Calculated properties

We ran DFT (r2SCAN) on AlIrHfMg [#216] and found that its direction-averaged hole mass mh (harmonic mean) is 0.613 m0.
When Cd2Pb3S5 [#166] is calculated with rev-vdW-DF2 (remark: doubtful: it includes the strain energy of another functional's geometry), the formation energy per atom is -0.7 eV per atom.
When SiBiTe3 [#148] is calculated with HSE06+D3(BJ), the volume is 31 A^3/atom.
When MgCa5SSe5 [#8] is calculated with DFT-PBEsol, the longitudinal wave velocity of the polycrystalline aggregate is 5.224 km/s, the speed of sound (shear waves, polycrystal) is 3.085 km/s and the Debye temperature from elastic constants is 352.9 K.
We ran PET-OMAD-S (machine-learned potential) on Ag4Mg2Sr [#139] and found that its Hill-averaged shear modulus GH is 24.70 GPa, its E_Hill is 64.49 GPa, its second-order elastic constant C11 is 97.86 GPa, its second-order elastic constant C12 is 47.08 GPa, its second-order elastic constant C13 is 27.55 GPa and its second-order elastic constant C33 is 99.06 GPa.
We ran DFT (r2SCAN) on chalcopyrite MgGeP2 (+0.8% uniaxial deformation along [001]) and found that its strain-induced change in total energy is 0.200 meV per atom and its stress along the uniaxial loading direction (positive for tension) is 0.368 GPa.
We ran LAK on Rh2IrMg6 [#164] and found that its electronic density of states near the Fermi level (within about 0.2 eV) is 0.310 states/eV per atom.
When SnZnPdSc [#216] is calculated with DFT-PBEsol, the theoretical band gap is 0.0 eV.
Experiment gives CdTe (P63mc) a band gap of 1.47 eV (film, UV-Vis absorption). When wurtzite CdTe [#186] is calculated with AM05, the theoretical lowest direct band-gap energy E_dir is 0.704 eV.
When Zn5Cu [#155] is calculated with N12, the theoretical band gap is 0.0 eV.
When ordered SrZnGe0.5Sn0.5 [#187] is calculated with AM05+SOC, the theoretical band gap is 0.0 eV.
When YPtAl [P-62m] is calculated with vdW-DF-C09 (remark: doubtful: the average over energy may be far from the value at the Fermi level itself, and can even change the other way), the electronic density of states near the Fermi level (within about 0.2 eV) is 0.684 states/eV per atom.
When ordered Ba0.5Sr0.5PdGe3 [#38] is calculated with DFT-PBEsol, the longitudinal wave velocity of the polycrystalline aggregate is 4.338 km/s, the speed of sound (shear waves, polycrystal) is 2.341 km/s and the Debye temperature from elastic constants is 283.4 K.
When Ag2CaSe2 [#164] is calculated with hybrid DFT (HSE06), the theoretical lowest direct band-gap energy E_dir is 1.529 eV.
When Sn2GeSi [R3m] is calculated with PET-OMAD-S (machine-learned potential), the Hill-averaged shear modulus GH is 27.84 GPa, the E_Hill is 71.30 GPa, the second-order elastic constant C11 is 96.22 GPa, the second-order elastic constant C12 is 35.91 GPa, the second-order elastic constant C13 is 30.29 GPa and the second-order elastic constant C33 is 101.7 GPa.
When Ca3SiO5 (phase not stated) is measured, the formation enthalpy is -2929.2 kJ/mol, or -3.3732 eV/atom (single crystal, 298 K). When Ca3SiO5 [#215] is calculated with DFT (r2SCAN), the formation energy per atom is -3.2 eV per atom.